{"compound": "Be2GaPN4", "space_group": "Pc", "method": "r2SCAN meta-GGA", "mass per unit volume [g/cc]": 4.20, "energy relative to competing phases [meV atom⁻¹]": 3, "energy of cohesion [eV/atom]": 5.14}
{"compound": "MgSi2O5", "space_group": "Pbcn", "system": "(112) surface", "method": "r2SCAN meta-GGA", "surface energy [J/m2]": 1.18}
{"compound": "Tm2Fe2Br", "space_group": "P63/mmc", "system": "face: (0 0 1)", "method": "r2SCAN, with faces that a learned potential relaxed and DFT didn't", "formation energy of a 5 nm nanoparticle from MLIP-relaxed slabs (no DFT relaxation) [eV/atom]": -0.411}
{"compound": "Sr4In", "space_group": "P2_1/c", "method": "r2SCAN meta-GGA", "mass per unit volume [g/cc]": 3.23, "energy relative to competing phases [meV atom⁻¹]": 23, "energy of cohesion [eV/atom]": 2.17, "DOS at E_F [per eV per atom]": 0.51}
{"compound": "BaCoSi3O9", "space_group": "P-6c2", "method": "r2SCAN meta-GGA", "formation energy per atom [eV/atom]": -2.62}
{"compound": "CoNiSn3", "space_group": "P3m1", "system": "(0001) surface plane", "method": "r2SCAN meta-GGA", "r2SCAN-calculated energy of nondissociative adsorption of H2S [eV]": -0.09}
{"compound": "NaNbSe2", "space_group": "P6_3/mmc", "method": "r2SCAN+rVV10", "formation energy per atom [eV/atom]": -1.19}
{"compound": "Si", "space_group": "C2/m", "method": "r2SCAN meta-GGA", "Wulff-averaged surface energy [J/m2]": 0.78, "dominant facet family's share of the equilibrium crystal shape (ECS) area [%]": 60, "equilibrium morphology flatness": 3.06, "elongation of the Wulff shape": 1.02, "Wulff crystal sphericity": 0.73, "E_f of a 5 nm nanoparticle [eV/atom]": 0.249, "experiment": "Si (Fd-3m): surface energy = 1.23 J/m² ({111} implied)"}
{"compound": "Mn2B", "space_group": "Cmcm", "system": "(010) surface, slab: large", "method": "r2SCAN meta-GGA", "hydrogen adsorption energy calculated with the r²SCAN functional [eV]": -0.62, "chlorine adsorption energy calculated with the r²SCAN functional [eV]": -2.13, "E_ads(H) − E_ads(Cl) (r2SCAN) [eV]": 1.50}
{"compound": "RbNa2In(PO4)2", "space_group": "P-3", "method": "HSE06 hybrid DFT", "calculated direct band gap [eV]": 6.01}
{"compound": "TeO2", "space_group": "Ia-3", "method": "r2SCAN meta-GGA", "average volume per atom [Å³/atom]": 16.0, "experiment": "TeO2 (P41212): volume = 14.70 Å³/atom (diffraction)"}
{"compound": "Mo3N4", "space_group": "P6_3mc", "method": "r2SCAN meta-GGA", "formation energy per atom [eV/atom]": -0.24}
{"compound": "K2HgAs6O15", "space_group": "P3", "method": "r2SCAN+rVV10", "mass per unit volume [g/cc]": 5.13, "energy relative to competing phases [meV atom⁻¹]": 70, "energy of cohesion [eV/atom]": 4.02}
{"compound": "Li8ThO6", "space_group": "R-3", "method": "r2SCAN meta-GGA", "average volume per atom [Å³/atom]": 10.2}
{"compound": "Ag2HfI2Cl4", "space_group": "P2/c", "method": "r2SCAN+rVV10", "formation energy per atom [eV/atom]": -1.31}
{"compound": "MoO2(TeO3)", "space_group": "P2_1/m", "method": "r2SCAN+rVV10", "calculated E_g [eV]": 2.04}
{"compound": "NdOBr", "space_group": "P4/nmm", "method": "r2SCAN meta-GGA", "modulus of rigidity [GPa]": 23, "tensile modulus [GPa]": 56}
{"compound": "RhPdGa", "space_group": "Pnma", "method": "r2SCAN meta-GGA", "formation energy per atom [eV/atom]": -0.55}
{"compound": "RbKCu2Se2", "space_group": "P-3m1", "method": "HSE06 hybrid DFT", "average volume per atom [Å³/atom]": 25.6}
{"compound": "Pd3Pb2Te2", "space_group": "Pmmn", "method": "r2SCAN+rVV10", "calculated E_g [eV]": 0.00}
{"compound": "Ag2NiO2", "space_group": "C2/m", "method": "r2SCAN meta-GGA", "average volume per atom [Å³/atom]": 11.9, "experiment": "volume = 11.82 Å³/atom (diffraction)"}
{"compound": "Se16O31", "space_group": "P1", "method": "r2SCAN+rVV10", "average volume per atom [Å³/atom]": 14.7}
{"compound": "alpha-TiO", "system": "(010) surface plane, on: cation", "method": "r2SCAN+U", "energy of adsorption of CO at a metal or metalloid ion site [eV]": -3.45, "energy of adsorption of H2O at a metal or metalloid ion site [eV]": -0.62, "E_ads(CO) − E_ads(H2O) on a metal or metalloid ion [eV]": -2.83}
{"compound": "PbI2", "space_group": "P6_3/mmc", "method": "HSE06+D3", "calculated E_g [eV]": 2.41, "experiment": "PbI2 (P-3m1): band gap = 2.3 eV"}